With a learned potential, harmonic, on a structure that the potential relaxed and DFT didn't, we obtain for Na3Li2Cu3Ti4O12 (space group P-62m) a wavenumber of the lowest-lying q = 0 optical phonon computed with an ML potential (negative for an unstable mode) of 51 cm-1, a highest Γ-point phonon frequency without LO-TO splitting (machine-learning potential) of 777 cm-1, a phonon ω_min over cell-doubling q (ML potential, < 0 if imaginary) of 33 cm-1, a largest imaginary phonon frequency from a machine-learning potential (given as negative, 0 if none) of 0 cm-1, a maximum phonon frequency (machine-learning potential) of 809 cm-1 and an average phonon frequency from a machine-learning interatomic potential of 353 cm-1.

With Boltzmann equation in r2SCAN+rVV10, we obtain for Sn7BaS8 (space group Cm, No. 8) (temperature: 300) an average κL at 300 K (BTE, r2SCAN) of 1.14 W m⁻¹ K⁻¹, a worst-direction phonon thermal conductivity kph at 300 K (Boltzmann transport, r2SCAN) of 0.77 W m⁻¹ K⁻¹, a κL anisotropy (max/min) at 300 K from the r²SCAN phonon BTE of 2.02, a mean phonon Γ/ω at 300 K (r2SCAN BTE) of 3.60 % and a coherence fraction κC/(κP + κC) at 300 K from r2SCAN BTE calculations of 17.56 %.

Calculations on Ca5(BO3)3F (space group Cm) with r2SCAN yield a V/N of 13 A^3/atom. Measurements on Ca5(BO3)3F (Cm) find a volume of 12.59 Å³/atom (diffraction).

Calculations on 4H-SnS2 (space group P63mc, No. 186) with r2SCAN+rVV10 yield a V/N of 23 A^3/atom.

With r2SCAN, we obtain for MgCa4Sr5Te10 (space group R-3m, No. 166) a V/N of 34 A^3/atom.

With PBEsol, we obtain for HfN (space group P63/mmc, No. 194) (wavelength: 633, thickness: 10) a polarization contrast in reflectance at 633 nm of 14 points, an average 400–700 nm optical absorption per particle volume for a small spherical nanoparticle in water of 43.4 μm² per μm³, an average 700–1350 nm optical absorption per particle volume for a small spherical nanoparticle in water of 2.6 μm² per μm³ and an avg. imaginary dielectric constant from band-to-band transitions (800–2500 nm) of 67.5.

With HSE06, we obtain for MgLaAsO (space group P4/nmm, No. 129) a theoretical VBM–CBM gap of 1.9 eV.

With r2SCAN+rVV10, we obtain for Ba2MgTaO6 (space group Fm-3m) a mass density of 7.02 g cm⁻³, an energy above the convex hull of competing phases of 77 meV/atom, a cohesive energy Ec of 6.26 eV/atom and an electronic DOS g(EF) of 0.48 per eV per atom.

Calculations on Sn2Zn2CdRb2Sb6 (space group I-42m, No. 121) (temperature: 600, bands: hse06, carriers: holes, doping: 19) with perturbation theory (r2SCAN) yield a high-frequency dielectric constant used as input to AMSET of 18.9.

Calculations on Si3C13 (space group P2, No. 3) with r2SCAN+rVV10 yield a V/N of 9 A^3/atom.

With HSE06, we obtain for WTe7O24 (space group R-3, No. 148) a κL along a at 300 K (HSE06, BTE) of 27.80 W m⁻¹ K⁻¹, a HSE06-BTE κl ∥ b at 300 K of 27.80 W m⁻¹ K⁻¹, a κL,c (300 K, BTE, HSE06) of 40.23 W m⁻¹ K⁻¹, a HSE06 BTE mean free path Λ50 at 50% thermal conductivity accumulation at 300 K of 82.6 nm, an orientation-averaged phonon thermal conductivity at 300 K excluding phonon-isotope scattering (BTE with the HSE06 hybrid functional) of 32.60 W m⁻¹ K⁻¹ and a fractional four-phonon scattering rate Γ4/Γ_tot of heat-carrying phonons at 300 K from the HSE06 Boltzmann transport equation (BTE) of 2.0 %.

Calculations on TiCu2Te3 (space group Imm2, No. 44) with r2SCAN+rVV10 yield an E_form of -0.4 eV/atom.